DFT results

crystal; symmetry; system; method; remark; result; measured
AlPb2NbO6; I4mm; Amm2 order with 100% unlike pairs; DFT-PBE; doubtful; avg. NN distance r_NN 2.112 Å; -
rock-salt ClLi; Fm-3m; -; mBJ; doubtful; direction-averaged hole mass m_h (harmonic mean) 1.429 m_0; -
Mo₂NbS₈W; Pmm2; uniaxial strain ∥ [100]: -2%; PBE+D3(BJ); -; "distance from niobium to the furthest atom in its first coordination sphere 2.455 Å; mean ε_trans 0.327 %"; -
Ni₃O₆Se; R3; -; PET-OMat-S (machine-learned potential); not the ground state; K_0 160 GPa; -
As₃In₄Sb; P-43m; -; HSEsol; -; theoretical bandgap 0.0 eV; -
Al₆HfO₁₂Sr; C2; +1.5% equibiaxial strain in (001); DFT-PBE; -; "distance from oxygen to the furthest atom in its first coordination sphere 1.858 Å; out-of-plane strain ε_⊥ for the (001) orientation -0.391 %"; -
In2GaAlO6; P-6m2; +4.5% shear strain between [0001] and [11-20]; DFT-PBE; -; "avg. NN distance r_NN 1.979 Å; min. Al–1NN distance 1.888 Å; distance from aluminum to the furthest atom in its first coordination sphere 1.923 Å"; -
OSW; Cmmm; -; PW91; -; theoretical bandgap 0.0 eV; -
TaW₂; Fmmm; -; DFT-PBEsol; -; formation energy -0.1 eV atom⁻¹; -
N₂RuZr; P4/mmm; -; MACE-MPA-0 (machine-learned potential); -; formation energy -0.6 eV atom⁻¹; -
AlGa₄In₃Te₈; P3m1; -; HSE06@PBE; -; theoretical bandgap 0.7 eV; -
RuPt; P4/mmm; -; DFT-PBEsol; -; min. optical phonon freq. at Γ (imag. as negative) 163.8 1/cm; -
GeSi; R3m; -; PBE0; -; theoretical bandgap 1.7 eV; Si0.5Ge0.5 (alloy, amorphous): optical gap 1.45 eV (film, hydrogenated a-Si,Ge:H, about 50 at.% Ge, glow discharge, Tauc plot)
HfO₄Zr; P-4m2; uniaxial strain ∥ [001]: +1.6%; PW91; -; theoretical direct band gap 4.419 eV; -
GaInTe₂; P6₃mc; -; PET-OMAD-S+D3(BJ) (machine-learned potential); without LO-TO splitting; highest phonon wavenumber at q = 0 (without LO–TO splitting) 250 1/cm; -
Al₂NP; P3m1; +1% equibiaxial strain in (0001); SevenNet-l3i5 (machine-learned potential); -; "strain energy per atom 1.769 meV/atom; average in-plane stress (tensile positive) 1.896 GPa"; -
La₂O₆SnSr; P2₁/c; at a pressure of 3 GPa; SevenNet-0 (machine-learned potential); -; V/N 15 Å³ per atom; -
BInN₄Sc₂; P3m1; at a pressure of 8 GPa; DFT-PBEsol; -; "unit-cell parameter a 3.312 Å; c 10.19 Å; volumetric mass density 4.660 g/cm3; avg. NN distance r_NN 1.876 Å; mean distance between the indium site and the 4 closest atoms 2.095 Å"; -
FHY; F-43m; at a pressure of 4 GPa; DFT-r2SCAN; -; V/N 13 Å³ per atom; -
AsNb₄P₃; C2; shear strain of +4.5% between the [001] and [010] directions; DFT (LDA); doubtful; electronic DOS in a window of about ±0.2 eV centered on the Fermi energy 0.109 states/eV per atom; -
SSeZr; -; freestanding sheet, ε_biax = +1% in plane; DFT-PBEsol; doubtful; ionisation energy 5.8 eV; -
Ta2O5; Pbam; -1.2% biaxial strain in the (010) plane; DFT-PBE; -; V/N 17 Å³ per atom; unstrained Ta2O5 (Pmmm): volume 12.73 Å³/atom (diffraction)
GeSnTe₂; R3m; -2% equibiaxial strain in (0001); DFT-PBEsol; -; "strain energy per atom 5.922 meV/atom; average in-plane stress (tensile positive) -1.499 GPa"; -
cubic antiperovskite ClLi₃O; -; +0.75% equibiaxial strain in (111); PET-OMAD-S+D3(BJ) (machine-learned potential); -; V/N 11 Å³ per atom; -